Computed values

## ZrRh$_{2}$Cu in P4/mmm
WC results
calculated band gap: 0.00 eV

## CaScTaCu$_{2}$ in I$\bar{4}$m2
PET-MAD-S 1.6 (machine-learned potential) results
remark: doubtful: it relaxed to a cell whose proportions differ from the given one's by over 8%
lowest optical phonon at the zone centre (negative if imaginary): 93.09 cm⁻¹

## LaY3O6 in Cm
r²SCAN+rVV10 results
energy of mixing from Y2O3 and La2O3 in the C2/m structure: 19.13 meV/atom

## Sr$_{2}$Li$_{2}$CoO$_{2}$S$_{2}$ in I4/mmm
MACE-MPA-0 (machine-learned potential) results
remark: doubtful: it relaxed to a cell whose proportions differ from the given one's by over 8%
lowest optical phonon at the zone centre (negative if imaginary): 77.72 cm⁻¹

## HfSn$_{2}$S$_{3}$Se$_{3}$ in R3, at the lattice parameters of TiSn$_{2}$S$_{3}$Se$_{3}$
r²SCAN+D3(BJ) results
calculated smallest direct gap: 1.157 eV

## V$_{5}$Mo$_{2}$ in R$\bar{3}$m
r2SCAN meta-GGA results
volume: 13.9 Å³ per atom

## Li$_{3}$NbS$_{3}$Te in R3m, +2% biaxial strain parallel to (0001)
DFT (PBEsol) results
static dielectric constant: 4.6

## CdAl2O4 in P-42m
DFT (PBEsol) results
remark: doubtful: two programs disagree under PBEsol; without LO-TO splitting
highest zone-center phonon frequency: 724 cm⁻¹

## Cs2AuAs in Cmcm
r2SCAN meta-GGA results
formation energy: -0.63 eV per atom

## Li4AgAu3S4 in C2/m
r2SCAN meta-GGA results
remark: doubtful
mean electron effective mass: 0.51 electron masses

## Be$_{3}$ZnSe$_{4}$ in P$\bar{4}$3m, +1% biaxial strain parallel to (110)
DFT (PBEsol) results
energy relative to the unstrained cell: 1.621 meV/atom
mean in-plane stress, positive in tension: 1.568 GPa

## ScAu$_{4}$ in C2/m
DFT (PBEsol) results
volume: 17.2 Å³ per atom

## Sr$_{2}$Ni$_{3}$AuZn$_{4}$ in Amm2
DFT (PBEsol) results
bulk modulus: 82 GPa

## Al2AsSb in R-3m
PET-OMAD-S (machine-learned potential) results
shear modulus (Hill average): 32.19 GPa
Young's modulus (Hill average): 83.93 GPa
elastic constant C11: 114.2 GPa
elastic constant C12: 46.73 GPa
elastic constant C13: 52.11 GPa
elastic constant C33: 110.7 GPa

## MgPtSi in F-43m
HSE06 hybrid DFT results
density of states within about 0.2 eV of the Fermi level: 0.373 states/eV per atom
mean Fermi velocity: 10.53 10⁵ m/s
shear modulus (Hill average): 29.71 GPa
Young's modulus (Hill average): 82.39 GPa
elastic constant C11: 162.8 GPa
elastic constant C12: 100.3 GPa

## Ca2Ti3O8 in C2/m, at 15 GPa
r2SCAN meta-GGA results
static dielectric constant: 24.0

## SbCrF$_{6}$ in R$\bar{3}$
DFT (PBEsol) results
shear modulus (Hill average): 19.24 GPa
Young's modulus (Hill average): 38.24 GPa
elastic constant C11: 34.05 GPa
elastic constant C12: -14.47 GPa
elastic constant C13: 13.00 GPa
elastic constant C33: 50.08 GPa

## SrRuHgH$_{6}$ in R3m
WC results
formation energy: -0.25 eV per atom

## K$_{2}$Tl$_{2}$SeS$_{3}$ in Fmm2
DFT-LDA results
formation energy: -0.74 eV per atom

## TiTaInC in P$\bar{6}$m2
BLYP results
formation energy: -0.55 eV per atom

## ZrTiAg in I4mm
HSE06 hybrid DFT results
volume: 19.2 Å³ per atom

## Cd$_{3}$Mg$_{2}$Te$_{5}$ in Imm2
r2SCAN meta-GGA results
volume: 34.7 Å³ per atom

## zircon-type yttrium orthovanadate, P = 6 GPa
DD-r²SCANH results
calculated smallest direct gap: 5.356 eV
expt.: YVO4 (zircon, I41/amd) at ambient pressure: band gap = 3.8 eV (single crystal, optical absorption and reflectance)

## Cd$_{3}$ZnS$_{3}$Se in R3m
DFT (PBEsol) results
remark: without LO-TO splitting
highest zone-center phonon frequency: 287 cm⁻¹